crystal; symmetry; case; theory; remark; result; experiment
fcc silver; -; +1.6% uniaxial strain along [111]; PBEsol; -; "phonon contribution to the basal-plane electrical resistivity at 300 K 1.658 μΩ cm; c-axis resistivity due to electron-phonon scattering at 300 K 1.725 μΩ cm; total EPC strength λ 0.127; electron MFP at 300 K 51.64 nm"; "unstrained Ag (Fm-3m): electron–phonon coupling constant = 0.13 (recommended thermodynamic lambda); unstrained Ag (cubic, Fm-3m): resistivity = 1.59 μΩ cm (293 K); unstrained Ag (fcc, Fm-3m): resistivity = 1.61 μΩ cm (298 K)"
tetragonal TiTa2N; P4/nmm; on the lattice of TiV2N; HISS; -; calculated electronic band gap 0.00 eV; -
cubic Hf3VC4; Pm-3m; -; HSE06; -; average volume per atom 11.6 A^3/atom; -
La2Co2PbSi; P4mm; -; r2SCAN; -; wavenumber of the lowest-lying optical phonon at the Brillouin zone centre (negative if imaginary) 82.67 cm⁻¹; -
WMoSi4C6; P3m1; -; r2SCAN; -; "unit cell dimension a 3.096 angstrom; cell parameter along the c axis 16.17 angstrom; volumetric mass density 5.744 g/cm³; mean NN distance 1.909 angstrom"; -
trigonal BaMg2P2O8; P-3; -; r2SCAN; -; "volumetric mass density 3.150 g/cm³; mean NN distance 1.680 angstrom; unit cell dimension a 5.335 angstrom; cell parameter along the c axis 8.039 angstrom; mean Ba-site bond distance (CN = 6) 2.778 angstrom"; -
orthorhombic Au2Ni3AgIn2; C222; -; r2SCAN; -; enthalpy of formation -0.01 eV atom⁻¹; -
rhombohedral KRhS2; R-3m; -; LDA; -; average volume per atom 22.7 A^3/atom; -
LaNi2P2; I4/mmm; at 7.5 GPa; HSE06; -; average volume per atom 14.4 A^3/atom; LaNi2P2 (I4/mmm) at ambient pressure: volume = 15.47 Å³/atom (diffraction)
monoclinic Al3GaS4Se2; Cm; -; PBEsol; -; bulk modulus K 29 GPa; -
trigonal SnGe4Si7; P3m1; -; GFN1-xTB (tight binding); without LO-TO splitting; highest Γ-point phonon frequency 448 cm⁻¹; -
rhombohedral In3Ga2N4As; R3m; +2.25% uniaxial strain along [0001], other dimensions held; r2SCAN+SOC; -; "electronic DOS in a window of about ±0.2 eV centered on the Fermi energy 0.052 states/eV per atom; ΔE vs. the undeformed cell 5.713 meV/atom; σ (uniaxial, tension positive) 5.113 GPa"; -
orthorhombic HfMoGe; Pnma; +1.5% uniaxial strain along [010], other dimensions held; HSE06; -; calculated electronic band gap 0.00 eV; -
tetragonal PtZnGe4N4; P42/mcm; -; PBEsol; without LO-TO splitting; highest Γ-point phonon frequency 1125 cm⁻¹; -
cubic Na3TeF; Pm-3m; +1.2% uniaxial strain along [111]; PBEsol; -; average volume per atom 20.5 A^3/atom; -
Ca2MgPd2; Immm; -; HSE06; -; enthalpy of formation -0.74 eV atom⁻¹; -